* cubic InAuPdSb (space group F$\bar{4}$3m): DFT (LDA) calculated band gap E$_{g}$ 0.00 eV
* monoclinic Ti$_{2}$NbVO$_{8}$ (space group C2/m): SCAN calculated band gap E$_{g}$ 0.15 eV
* InGaSe$_{2}$, two-dimensional (2D) nanosheet: r²SCAN+rVV10 calculated band gap E$_{g}$ 2.15 eV
* rhombohedral Cu$_{2}$Se (space group R$\bar{3}$m), using the Cu$_{2}$S cell parameters: DFT-HSE06 calculated band gap E$_{g}$ 1.52 eV [experiment: unstrained Cu2Se (phase not stated): band gap 1.2 eV (possibly direct)]
* trigonal GeScSb$_{3}$S$_{7}$ (space group P3m1), uniaxial [0001] strain of -3%: DFT-HSE06 calculated band gap E$_{g}$ 0.88 eV
* cubic CaTiO$_{3}$ (space group Pm$\bar{3}$m): GW (G0W0 from PBE) calculated band gap E$_{g}$ 3.43 eV [experiment: CaTiO3 (Pnma): band gap 3.62 eV]
* tetragonal Ba$_{2}$Cu$_{3}$O$_{4}$Cl$_{2}$ (space group I4/mmm): DFT-PBE calculated band gap E$_{g}$ 0.00 eV
* cubic CaCl$_{2}$ (space group Fm$\bar{3}$m): GW (G0W0 from PBE) calculated band gap E$_{g}$ 7.68 eV [experiment: CaCl2 (Pnnm): band gap 10.5 eV (single crystal, XPS and quantum yield)]
* HfSiC2 (space group P63mc), at 5 GPa: GLLB-SC calculated band gap E$_{g}$ 2.04 eV
* orthorhombic RuCo$_{2}$Cu (space group Imm2), uniaxial [010] strain of -4.5%: SCAN calculated band gap E$_{g}$ 0.00 eV
* rhombohedral Au$_{2}$In$_{3}$Sn (space group R$\bar{3}$m), ordered, space group R$\bar{3}$m, 50% unlike pairs: r²SCAN+SOC calculated band gap E$_{g}$ 0.00 eV
* SnSiO4 (space group Cmmm), +1.6% uniaxial strain along [100], other dimensions held: GW (G0W0 from PBE) calculated band gap E$_{g}$ 3.85 eV
* SnGe4Pb (space group C2): r²SCAN+rVV10 calculated band gap E$_{g}$ 0.00 eV
* tetragonal SiO$_{2}$ (space group I4/mmm): HSE06@PBE calculated band gap E$_{g}$ 7.10 eV [experiment: SiO2 (phase not stated): band gap 9.0 eV (indirect)]
* hexagonal Y$_{2}$SeTe$_{2}$ (space group P$\bar{6}$m2): HSEsol calculated band gap E$_{g}$ 1.29 eV
* tetragonal ZrO$_{2}$: RPBE calculated band gap E$_{g}$ 4.11 eV [experiment: band gap 5.8 eV (tetragonal)]
* GeSi2 (space group P-3m1), -1.2% uniaxial strain along [1-100]: HSE06@PBE (remark: doubtful: the k-points may have missed a band edge, or a crossing of bands) calculated band gap E$_{g}$ 1.00 eV
* cubic CePdSn (space group F$\bar{4}$3m): DFT-HSE06 calculated band gap E$_{g}$ 0.65 eV
* MgAl$_{2}$O$_{4}$ spinel: SCAN calculated band gap E$_{g}$ 6.21 eV
* thortveitite-type In2Ge2O7 (space group C2/m), +3% biaxial strain in the (001) plane, other dimensions held: HSE06@PBE calculated band gap E$_{g}$ 3.22 eV [experiment: unstrained In2Ge2O7 (C2/m): band gap 4.43 eV]
* trigonal Hg$_{2}$CdTe$_{3}$ (space group P3m1), using the Hg$_{2}$ZnTe$_{3}$ cell parameters: PBE+D3(BJ) calculated band gap E$_{g}$ 0.00 eV
* hexagonal WSTe (space group P$\bar{6}$m2): DFT (LDA) (remark: doubtful: the gap is so narrow that the bands may be crossed or inverted) calculated band gap E$_{g}$ 0.07 eV
* β-PtO$_{2}$ (space group Pnnm), +2.4% (001) biaxial strain: HSE06@PBE calculated band gap E$_{g}$ 1.51 eV [experiment: PtO2 (P-3m1): band gap 1.8 eV (nanostructure, quoted from Jin et al.)]
* CuSn2ZnO4 (space group P4mm), at 4 GPa: r²SCAN+rVV10 calculated band gap E$_{g}$ 0.00 eV
* ZnGaPS (space group R3m), -1.5% biaxial strain in the (0001) plane: LDA (VWN) calculated band gap E$_{g}$ 1.60 eV
* trigonal Mg$_{2}$SiO$_{4}$ (space group P$\bar{3}$m1): HSE06@PBE calculated band gap E$_{g}$ 6.60 eV [experiment: Mg2SiO4 (forsterite, Pnma): band gap 8.4 eV (single crystal)]
* Mg2GeHgO4 (space group R3m): HSEsol calculated band gap E$_{g}$ 0.00 eV
* rhombohedral InSbNi$_{2}$O$_{6}$ (space group R3), +2% (0001) biaxial strain: DFT-r2SCAN calculated band gap E$_{g}$ 1.04 eV
* In2SeS (space group P-6m2), +1% biaxial strain in the (0001) plane: PBE0@PBE calculated band gap E$_{g}$ 1.74 eV
* monoclinic SnCdSeTe (space group Cm): DFT-PBEsol calculated band gap E$_{g}$ 0.00 eV
* orthorhombic Hf$_{3}$Zr$_{2}$N$_{5}$ (space group Immm), +2% biaxial strain parallel to (100), zero out-of-plane strain: DFT-r2SCAN calculated band gap E$_{g}$ 0.00 eV
* 6H-SiC: PBE+D3(BJ) calculated band gap E$_{g}$ 2.01 eV [experiment: band gap 2.9 eV (6H)]